DFT results

Within GGA-PBE, the (110) face of TiCoCuAl (P4mm) (film thickness 7.9 Å) is found to have an E_vac − EF of 4.23 eV.
Within PBE+D3(BJ), a 2D sheet of ordered PtS0.5Se1.5 (C2/m) (2 layers thick) is found to have an E_vac − EF of 4.63 eV.
Within PBE+D3(BJ), a 2D sheet of SnMoS4 (Cm) (1L) is found to have an E_vac − EF of 5.89 eV.
The (11-20) face of AuCu (P-6m2) (film thickness 7.1 Å) was studied in r²SCAN, where its E_vac − EF equals 4.80 eV.
The (001) face of PtPdTe4 (P21/c) (film thickness 13.3 Å) was studied in WC, where its E_vac − EF equals 4.71 eV.
Within GGA-PBEsol, Sn substituting for In in a sheet of InSe (1 in 16) is found to have an E_vac − EF of 4.41 eV.
The (110) face of PdAsSe (P213) (film thickness 8.6 Å) was studied in GGA-PBEsol, where its E_vac − EF equals 5.08 eV.
Within r²SCAN, a (001) thin film of NbC (thickness t ≈ 11 Å) is found to have an E_vac − EF of 3.63 eV.
Within GGA-PBE, the (110) surface of LaAlGe (I41md) (6.0 Å film) is found to have an E_vac − EF of 3.41 eV.
Within GGA-PBEsol, the (100) face of TaMo2 (Fmmm) (film thickness 7.9 Å) is found to have an E_vac − EF of 4.04 eV.
The (100) surface of WP2 (C2/m) (14.9 Å film) was studied in rev-vdW-DF2, where its E_vac − EF equals 4.87 eV.
A (11-20) film of LuB2 (about 10 Å thick, with Y for the outermost Lu) was studied in GGA-PBEsol, where its E_vac − EF equals 3.00 eV.
Within r²SCAN, the (10-10) surface of NbAl5 (P6322) (8.7 Å film) is found to have an E_vac − EF of 3.91 eV.
The (11-20) surface of Nb2CN (R-3m) (4.7 Å film) was studied in GGA-PBE, where its E_vac − EF equals 3.98 eV.
Within GGA-PBE, the (100) face of HfTiN (Pmn21) (film thickness 6.3 Å) is found to have an E_vac − EF of 3.22 eV.
The (10-10) face of TaN (P-62m) (film thickness 6.0 Å) was studied in GGA-PBEsol, where its E_vac − EF equals 3.74 eV. In experiments on TaN (phase not stated), the work function is 4.3 eV (film, approximate, gate metal).
Within AM05, the (11-20) face of ZrWC2 (P-6m2) (film thickness 4.6 Å) is found to have an E_vac − EF of 3.12 eV.
Within LDA, the (10-10) face of GaSe (P63/mmc) (film thickness 16.3 Å) is found to have an E_vac − EF of 5.15 eV. In experiments on GaSe (P-6m2), the work function is 5.2 eV (ultraviolet photoemission in ultrahigh vacuum).
Within GGA-PBEsol, the (110) face of PtHgSn (F-43m) (film thickness 6.8 Å) is found to have an E_vac − EF of 4.61 eV.
The (11-20) face of InAuNiSn (P3m1) (film thickness 8.3 Å) was studied in r²SCAN, where its E_vac − EF equals 4.45 eV.
The (0001) face of trigonal Te (film thickness 10.0 Å) was studied in GGA-PBE, where its E_vac − EF equals 4.35 eV. In experiments on Te (P3121), the work function is 4.8 eV (photoelectric).
A 2D sheet of TiS2 (P-3m1) (3 layers thick) was studied in LDA, where its E_vac − EF equals 5.97 eV.
The (11-20) face of α-Hf (film thickness 8.0 Å) was studied in optB88-vdW, where its E_vac − EF equals 2.81 eV. When Hf (P63/mmc) is measured, the work function is 3.65 eV (value at 0 K, vacuum thermionic emission).
Within r²SCAN, the (001) face of Mn2IrPt (C2/m) (film thickness 4.3 Å) (remark: not the ground state) is found to have an E_vac − EF of 4.63 eV.